{"compound": "Pb2Au3Sb3O8", "space_group": "R32", "method": "GGA-PBE", "computed bandgap [eV]": 0.00}
{"compound": "AlO4P", "space_group": "P21", "experimental value": "AlO4P (berlinite, P3121): density 2.62 g/cm³ (298 K)", "method": "GGA-PBEsol", "mass density [g/cm^3]": 2.122, "average nearest-neighbor distance ⟨d_NN⟩ [Å]": 1.563, "lattice parameter a [Å]": 5.063, "lattice constant b [Å]": 8.437, "c [Å]": 5.133, "interaxial angle β in the conventional cell [deg]": 119.5}
{"compound": "AsCNaTi2", "space_group": "P4mm", "system": "uniaxial strain ε = -1.2% along [100]", "method": "MACE-MPA-0 (machine-learned potential)", "volume [Å³ per atom]": 19.8}
{"compound": "Be3CoO4", "space_group": "I-42m", "method": "r2SCAN+rVV10", "volume [Å³ per atom]": 7.9}
{"compound": "Ni3O6Te", "space_group": "R3", "method": "SCAN", "net magnetic moment μ [Bohr magnetons per atom]": 0.20}
{"compound": "LiBaAs", "space_group": "P-6m2", "system": "-2.4% biaxial strain in the (0001) plane", "method": "SevenNet-l3i5 (machine-learned potential)", "volume [Å³ per atom]": 26.7}
{"compound": "GaAlAsSb", "space_group": "P3m1", "method": "HSE03", "computed bandgap [eV]": 0.00}
{"compound": "ordered CsPbBr1.5I1.5", "space_group": "Pmmm", "experimental value": "CsPbBr1.5I1.5 (alloy, Pnma): band gap 2.17 eV (film, 295 K, optical absorption)", "method": "GGA-PBE", "computed lowest direct band-gap energy E_dir [eV]": 1.183}
{"compound": "SiTi", "space_group": "Cmmm", "experimental value": "SiTi (FeB type, Pnma): density 4.34 g/cm³", "method": "GGA-PBE", "lattice parameter a [Å]": 3.642, "lattice constant b [Å]": 4.227, "c [Å]": 3.802, "mass density [g/cm^3]": 4.309, "average nearest-neighbor distance ⟨d_NN⟩ [Å]": 2.632, "min. Ti–1NN distance [Å]": 2.632}
{"compound": "ordered In0.25Ga0.75Te", "space_group": "P3m1", "method": "PBE+D3", "remark": "doubtful: it includes the strain energy of another functional's geometry", "ΔH_f [eV per atom]": -0.34}
{"compound": "CuSnO2", "system": "sheet, +1.5% biaxial strain in its plane", "method": "GGA-PBEsol", "average nearest-neighbor distance ⟨d_NN⟩ [Å]": 2.019, "separation of the outermost nuclei along the surface normal [Å]": 1.474, "min. Cu–1NN distance [Å]": 1.944, "largest Cu–ligand distance in the first coordination shell [Å]": 1.944}
{"compound": "ferroelectric LiNbO3", "space_group": "R3c", "system": "R3c before relaxation", "experimental value": "LiNbO3 (R-3): highest zone-centre phonon 738 cm⁻¹ (powder, Raman scattering)", "method": "GGA-PBEsol", "remark": "without LO-TO splitting", "highest Γ-point phonon frequency [cm⁻¹]": 877}